1. wurtzite-stannite copper zinc silicon selenide: HSE06 computed band gap 1.68 eV; vs observed: band gap 2.2 eV (orthorhombic, wurtzite-derived)
2. HoNiO3 [Pnma]: r2SCAN (remark: 4f levels left out) computed band gap 0.22 eV
3. Cu₂CdSiS₄ [I4̄2m]: r2SCAN+rVV10 computed band gap 1.43 eV; vs observed: Cu2CdSiS4 (Pmn21): optical gap 2.52 eV (at an unstated temperature, by diffuse reflectance spectroscopy)
4. sulvanite-type copper vanadium telluride [P4̄3m]: DD-RSH-CAM with spin-orbit coupling computed band gap 1.10 eV
5. boron monoselenide [R3̄m]: HSE06 computed band gap 2.66 eV
6. Ca3Ge2P4 [P21/c]: DD-r2SCANH with spin-orbit coupling computed band gap 1.46 eV
7. Sr₃Ga₂O₆ [R3̄m]: HSE06 computed band gap 4.42 eV
8. Mg2V4O9 [C2/c]: HSE06 computed band gap 1.79 eV
9. Bi₂Ge₂S₅ [P3̄m1]: r2SCAN+rVV10 computed band gap 0.71 eV
10. LiHgPO₄ [P4̄2₁m]: r2SCANh computed band gap 3.42 eV
11. Ag₂ZnSiSe₄ [I4̄]: HSE06 computed band gap 1.97 eV
12. Mg₂MnNb₂O₈ [C2/c]: r2SCAN+U computed band gap 2.89 eV